{"formula": "K2Mo2O7 (potassium dimolybdate)", "sg": "P-1", "observed": "volume 15.79 Å³/atom (diffraction)", "xc": "r²SCANh", "average volume per atom [Å3/atom]": 16}
{"formula": "dolomite calcium magnesium carbonate", "sg": "R-3", "observed": "volume 10.72 Å³/atom (diffraction)", "xc": "DFT (r2SCAN)", "average volume per atom [Å3/atom]": 11}
{"formula": "AgAlTe2 (silver aluminum telluride)", "sg": "I-42d", "observed": "volume 29.31 Å³/atom (diffraction)", "xc": "AM05", "average volume per atom [Å3/atom]": 30}
{"formula": "Ag3PO4 (silver phosphate)", "sg": "P-43n", "observed": "volume 13.68 Å³/atom (diffraction)", "xc": "DFT (r2SCAN)", "average volume per atom [Å3/atom]": 14}
{"formula": "celestite (strontium sulfate)", "observed": "volume 12.78 Å³/atom (diffraction)", "xc": "MS2", "average volume per atom [Å3/atom]": 13}
{"formula": "hexagonal sodium antimonide", "observed": "volume 29.48 Å³/atom (diffraction)", "xc": "DFT-PBEsol", "average volume per atom [Å3/atom]": 29}
{"formula": "rutile titanium dioxide", "sg": "P42/mnm", "observed": "volume 10.39 Å³/atom (300 K, diffraction)", "xc": "HSEsol", "average volume per atom [Å3/atom]": 10}
{"formula": "ZrLa2S5", "sg": "Pnma", "observed": "volume 21.71 Å³/atom (100 K, diffraction)", "xc": "hybrid DFT (HSE06)", "average volume per atom [Å3/atom]": 22}
{"formula": "VMoO5 (vanadyl molybdate)", "sg": "P4/n", "observed": "volume 13.30 Å³/atom (diffraction)", "xc": "LAK", "average volume per atom [Å3/atom]": 14}
{"formula": "B2 GaRu", "observed": "volume 13.64 Å³/atom (diffraction)", "xc": "MS2", "average volume per atom [Å3/atom]": 13}
{"formula": "half-Heusler ZrNiSn", "sg": "F-43m", "observed": "volume 18.91 Å³/atom (diffraction)", "xc": "OFR2", "average volume per atom [Å3/atom]": 19}
{"formula": "Ba2TiGe2O8 (barium titanium germanate)", "sg": "Cmm2", "observed": "volume 15.61 Å³/atom (diffraction)", "xc": "PBE+D3", "average volume per atom [Å3/atom]": 16}
{"formula": "HgCl", "sg": "I4/mmm", "observed": "volume 27.35 Å³/atom (diffraction)", "xc": "PET-MAD (a learned potential that was trained on r²SCAN), at its own relaxed structure and not DFT's", "average volume per atom [Å3/atom]": 28}
{"formula": "Pd3P2S8 (palladium thiophosphate)", "sg": "P-3m1", "observed": "volume 22.54 Å³/atom (diffraction)", "xc": "PBE+D3", "average volume per atom [Å3/atom]": 22}
{"formula": "rutile-type osmium dioxide", "observed": "volume 10.75 Å³/atom (diffraction)", "xc": "PET-OMat (a learned potential that was trained on PBE), at its own relaxed structure and not DFT's", "average volume per atom [Å3/atom]": 11}
{"formula": "alpha-diniobium carbide", "sg": "Pnma", "xc": "HSE06+D3", "average volume per atom [Å3/atom]": 13}